{"formula": "SnSeO5", "sg": "C2/c", "case": "under 6 GPa", "xc": "PBEsol", "volume [Å³/atom]": 13.1}
{"formula": "TaSi7C8", "sg": "P3m1", "xc": "PBEsol", "volume [Å³/atom]": 10.8}
{"formula": "ZrMgTe2", "sg": "P63/mmc", "xc": "r²SCANh", "volume [Å³/atom]": 25.1}
{"formula": "RhFe2Cr", "sg": "I-4m2", "xc": "MACE-MPA-0 (machine-learned potential)", "volume [Å³/atom]": 12.3}
{"formula": "FeYO3", "sg": "Imma", "xc": "r2SCAN", "volume [Å³/atom]": 11.4, "measured": "FeYO3 (Pnma): volume = 11.19 Å³/atom (diffraction)"}
{"formula": "TaVW6", "sg": "Cmmm", "xc": "PET-OMat-S (machine-learned potential)", "volume [Å³/atom]": 16.1}
{"formula": "MoSi2-type AlCr2", "case": "+1% uniaxial strain parallel to [001]", "xc": "r2SCAN", "volume [Å³/atom]": 12.4}
{"formula": "BaCdS2O8", "sg": "R-3", "xc": "PBEsol", "volume [Å³/atom]": 13.4}
{"formula": "PrSeCl", "sg": "P4/nmm", "xc": "PBEsol", "volume [Å³/atom]": 23.2}
{"formula": "IrGe4", "sg": "P3121", "xc": "SevenNet-l3i5 (machine-learned potential)", "volume [Å³/atom]": 18.1}
{"formula": "In4SeS2", "sg": "R-3m", "xc": "rVV10", "volume [Å³/atom]": 26.1}
{"formula": "Ni5IrGe3", "sg": "Amm2", "xc": "HISS", "volume [Å³/atom]": 11.8}